Calculations on V substituting for Mn in TiMnO4 [I-4m2] (1 in 5) with PBEsol+U yield a computed widest gap near the Fermi level of 0.224 eV and a computed gap between filled and empty levels of 0.054 eV.

With DD-r²SCANH, we obtain for neutral Zr on the Fe site in Fe$_2$ZrO$_5$ [Cmcm] (48 atoms per supercell) a computed widest gap near the Fermi level of 1.978 eV, a computed gap between filled and empty levels of 0.227 eV, a net spin moment of the cell of 4 μB and a largest spin moment on one atom of 4.069 μB.

Calculations on Se incorporated on the C sublattice in Sc$_4$C$_3$ [I$\bar{4}$3d] (1 out of 12) with HSE06 hybrid DFT yield a computed widest gap near the Fermi level of 0.795 eV and a computed gap between filled and empty levels of 0.000 eV.

With HSE06 hybrid DFT, we obtain for W incorporated on the Te sublattice (4-fold site) in Ga$_2$Te$_5$ (digallium pentatelluride) [I4/m] (1 out of 20) a computed widest gap near the Fermi level of 1.308 eV, a computed gap between filled and empty levels of 1.308 eV, a net spin moment of the cell of 4 μB and a largest spin moment on one atom of 2.967 μB. In the lab, Ga2Te5 (I4/m) shows a smallest direct gap of 1.36 eV (film, optical absorption corrected for scattering).

With AK13, we obtain for neutral Cd on the Pb site (site 2 of 3) in Pb$_3$Cd$_3$S$_5$Se [P1] (24 atoms per supercell) a computed widest gap near the Fermi level of 1.653 eV and a computed gap between filled and empty levels of 1.653 eV.

With rev-vdW-DF2, we obtain for CdI2-type silicon(IV) sulfide a computed widest gap near the Fermi level of 1.318 eV and a computed gap between filled and empty levels of 1.318 eV.

Calculations on Bi incorporated on the Pb sublattice in Rb$_2$CdPb [Cmcm] (1 out of 8) with HSE06 hybrid DFT yield a computed widest gap near the Fermi level of 0.240 eV and a computed gap between filled and empty levels of 0.000 eV.

Calculations on Zr substituting for Zn (site 1 of 8) in ZnS [P3m1] (1 in 24) with GGA-PBEsol (remark: doubtful: the moment doesn't fit the electron count, so bands are partly filled on this k-mesh) yield a computed widest gap near the Fermi level of 2.004 eV and a computed gap between filled and empty levels of 0.000 eV. In experiments on undoped ZnS (phase not stated), the band gap is 3.8 eV (direct).

Calculations on a neutral Gd vacancy (site 2 of 4) in Gd$_2$Ge$_2$O$_7$ (gadolinium digermanate) [P1] (44 atoms per supercell) with r2SCAN meta-GGA yield a computed widest gap near the Fermi level of 2.966 eV and a computed gap between filled and empty levels of 0.000 eV.

With WC, we obtain for In$_7$GaP$_8$ [Cm] a computed widest gap near the Fermi level of 0.507 eV and a computed gap between filled and empty levels of 0.507 eV.

Calculations on B incorporated on the Si sublattice (site 1 of 2) in two-layer pseudowollastonite (monocalcium silicate) (1 out of 6) with GW (G0W0@HSE06) (remark: doubtful) yield a computed widest gap near the Fermi level of 4.551 eV.

Calculations on a substitutional Li impurity at the Mg site (site 1 of 2) in Mg2CoWO6 [R3] (1/8 substitution) with HSE06 hybrid DFT (remark: doubtful: the run may have ended in a false, metastable or unconverged electronic or spin state) yield a computed widest gap near the Fermi level of 1.755 eV, a computed gap between filled and empty levels of 1.755 eV, a net spin moment of the cell of 9 μB and a largest spin moment on one atom of 2.699 μB.

With BEEF-vdW, we obtain for a neutral interstitial Cu atom in Pb$_4$SnTe$_5$ [Immm] (30 atoms per supercell) a computed widest gap near the Fermi level of 0.639 eV and a computed gap between filled and empty levels of 0.000 eV. In the lab, Pb0.8Sn0.2Te (alloy, Fm-3m) shows a band gap of 0.21 eV (300 K, p-type, near-surface region, from extrapolation of capacitance curve, electrolyte capacitance-voltage).

Calculations on neutral As on the P site in Sr$_3$Ca$_3$As$_4$P$_2$ [P$\bar{6}$2m] (36 atoms per supercell) with HSE06 hybrid DFT yield a computed widest gap near the Fermi level of 0.739 eV and a computed gap between filled and empty levels of 0.739 eV.

With N12-SX, we obtain for NaNiAsO4 [P-1] a computed widest gap near the Fermi level of 4.496 eV, a computed gap between filled and empty levels of 4.496 eV and a largest spin moment on one atom of 1.719 μB.

Calculations on H incorporated on the O sublattice (5-fold site) in calcium metagermanate perovskite [Pnma] (4.17% H doping) with HSE06 hybrid DFT yield a computed widest gap near the Fermi level of 3.716 eV and a computed gap between filled and empty levels of 0.000 eV.

With rVV10, we obtain for a neutral Zn vacancy in MgSn$_2$ZnO$_4$ [Pm] (32 atoms per supercell) a computed widest gap near the Fermi level of 1.436 eV and a computed gap between filled and empty levels of 0.093 eV.

Calculations on a nanosheet of Hf$_3$Zr$_2$Se$_{10}$ with optB86b-vdW yield a computed widest gap near the Fermi level of 0.404 eV and a computed gap between filled and empty levels of 0.404 eV.

With r²SCAN+D3(BJ)-ATM, we obtain for S incorporated on the Sb sublattice in Ga$_4$GeSb$_2$Se [I$\bar{4}$2m] (1 out of 10) a computed widest gap near the Fermi level of 0.357 eV and a computed gap between filled and empty levels of 0.000 eV.

With DFT-LDA, we obtain for a neutral I vacancy (1-fold site) in H$_2$Pb$_3$O$_3$I$_2$ [P$\bar{1}$] (40 atoms per supercell) a computed widest gap near the Fermi level of 1.595 eV and a computed gap between filled and empty levels of 0.123 eV.

Calculations on KNaTiF$_6$ [P312] with GW (G0W0@r²SCAN) yield a computed widest gap near the Fermi level of 9.907 eV and a computed gap between filled and empty levels of 9.907 eV.

Calculations on Si incorporated on the Sb sublattice (site 5 of 5) in In$_2$Al$_6$As$_3$Sb$_5$ [R3m] (1 out of 15) with HSE06 hybrid DFT yield a computed widest gap near the Fermi level of 0.773 eV and a computed gap between filled and empty levels of 0.000 eV.

Calculations on Sc substituting for Ag in AgNCO [Cmcm] (12.5% Sc) with HSE06 hybrid DFT yield a computed widest gap near the Fermi level of 1.699 eV and a computed gap between filled and empty levels of 0.985 eV. Measurements on undoped AgNCO (Cmcm) find an optical gap of 4.0 eV (optical).

With r²SCAN0, we obtain for hexagonal diamond elemental silicon [P6$_3$/mmc] a computed widest gap near the Fermi level of 1.721 eV and a computed gap between filled and empty levels of 1.721 eV. Measurements on it find an optical gap of 1.2 eV (4H, single crystal).

With HSE06 hybrid DFT, we obtain for Sc$_2$PbZrO$_6$ [R3] a computed widest gap near the Fermi level of 4.353 eV and a computed gap between filled and empty levels of 4.353 eV.

With HISS, we obtain for a neutral Ra vacancy in Ra$_2$LaOsO$_6$ [Fm$\bar{3}$m] (30 atoms per supercell) (remark: not the ground state; doubtful) a computed widest gap near the Fermi level of 0.675 eV.

Calculations on SrHOI [C2/m] with RS-DDH yield a computed widest gap near the Fermi level of 6.066 eV and a computed gap between filled and empty levels of 6.066 eV.

With evGW0@r²SCAN, we obtain for SrGe$_2$O$_5$ [C2/c] a computed widest gap near the Fermi level of 5.181 eV and a computed gap between filled and empty levels of 5.181 eV.

Calculations on HfMoO$_4$ [I4$_1$/amd] with r2SCAN meta-GGA yield a computed widest gap near the Fermi level of 1.825 eV and a computed gap between filled and empty levels of 1.825 eV.

Calculations on Mg incorporated on the Pt sublattice in cooperite (platinum monosulfide) (6.25% Mg doping) with DD-r²SCANH yield a computed widest gap near the Fermi level of 1.163 eV and a computed gap between filled and empty levels of 1.163 eV. As measured, undoped PtS (P42/mmc) has an optical gap of 0.8 eV (300 K, direct).

Calculations on neutral Fe on the vanadium site in FeVO$_4$ (iron(III) vanadate) [I$\bar{4}$m2] (24 atoms per supercell) with HSEsol (remark: doubtful) yield a computed widest gap near the Fermi level of 2.038 eV. When undoped FeVO4 (phase I, P-1) is measured, the band gap is 2.1 eV.

With HSE06 hybrid DFT, we obtain for Ag incorporated on the Si sublattice (site 1 of 2) in SiO$_2$ (silicon dioxide) [Ibam] (1 out of 18) a computed widest gap near the Fermi level of 4.596 eV, a computed gap between filled and empty levels of 1.340 eV, a net spin moment of the cell of 1 μB and a largest spin moment on one atom of 0.197 μB. Experimentally, undoped SiO2 (phase not stated) has a band gap of 9.0 eV (indirect).